| Compound | Symmetry | System | Theory | Remark | Result | observed |
|---|---|---|---|---|---|---|
| cubic BaSnO3 | Pm-3m | - | rSCAN | - | average volume per atom 14.2 Å³/atom | volume 13.87 Å³/atom (diffraction) |
| AlB2-type TiB2 | P6/mmm | at 4 GPa | GGA-PBEsol | - | average volume per atom 8.3 Å³/atom | TiB2 (P6/mmm) at ambient pressure: volume 8.55 Å³/atom (diffraction) |
| gallium monophosphide (GaP) | F4̄3m | with the lattice vectors of GaAs | mBJ | - | theoretical lowest direct band-gap energy E_dir 1.663 eV | unstrained GaP (F-43m): smallest direct gap 2.76 eV (300 K) |
| SnSiO₄ | F4̄3m | with the lattice vectors of GeSiO₄ | rSCAN | - | theoretical band gap Eg 4.90 eV | - |
| Ti₂TaWCo₈ | R3m | under biaxial strain of +1% in the (0001) plane | GGA-PBE | - | ε⊥ (normal to the (0001) plane) -0.656 % | - |
| PdSeS | Pca21 | +0.75% biaxial strain in the (001) plane | rVV10 | - | maximum distance from Pd to its first-shell neighbors 2.504 angstrom; ε⊥ (normal to the (001) plane) -0.327 % | - |
| TiCoCuAl | P4mm | - | GGA-PBE | - | lattice parameter along the a axis 2.837 angstrom; c-axis lattice parameter 6.527 angstrom; crystallographic density Dx 6.236 g cm⁻³; mean nearest-neighbor separation 2.523 angstrom | - |
| In₃P₂Sb | Imm2 | - | BLYP | - | average volume per atom 31.8 Å³/atom | - |
| CaSrTi₂O₆ | P4/mmm | - | SCAN | doubtful: it includes the strain energy of another functional's geometry | enthalpy of formation -3.49 eV per atom | - |
| TiV₄Mo | F4̄3m | +1.6% strain along [001], no Poisson relaxation | GGA-PBEsol | - | mean nearest-neighbor separation 2.602 angstrom; min. V–1NN distance 2.459 angstrom; maximum distance from V to its first-shell neighbors 2.486 angstrom | - |
| NiFe | R3̄m | - | PET-OMat-S (machine-learned potential) | - | enthalpy of formation 0.00 eV per atom | - |
| tungstic oxide (WO₃) | Cmcm | under biaxial strain of +2.4% in the (010) plane | GGA-PBE | doubtful | hole effective mass (harmonic mean over directions) 1.753 m₀; ΔE vs. the undeformed cell 15.80 meV/atom | - |